At the HSE level, In3PAs2 in I-4m2, no. 119 shows a mean electron mass of 0.04 m_e.

According to r²SCAN+rVV10, TaMo3Te8 in Imm2, no. 44 has a volume of 26.1 Å³/atom.

At the GGA-PBEsol level, MgCuNiIn in F-43m (remark: without LO-TO splitting) shows a top optical phonon of 270 cm-1.

According to BLYP, TiTaRh5Pt in Pmm2, no. 25 has a volume of 15.4 Å³/atom.

At the GGA-PBEsol level, BaYMn4P4 in P4/mmm (at 1.5 GPa) shows a net moment of 0.53 μB/atom.

At the PBEsol+SOC level, La2Pt5Si2 in P4/mmm, no. 123 (remark: doubtful) shows a density of states within about 0.2 eV of the Fermi level of 0.484 states/eV per atom.

At the LDA+U level, Ba2UMnS6 in Fm-3m, no. 225 (+1.5% axial strain in the [110] direction) shows a net moment of 0.50 μB/atom.

At the AM05 level, magnesium metavanadate in C2/m, no. 12 (remark: doubtful: this method may have relaxed the cell to another structure than the given one) shows a volume of 13.5 Å³/atom. As measured, it has a volume of 11.28 Å³/atom (diffraction).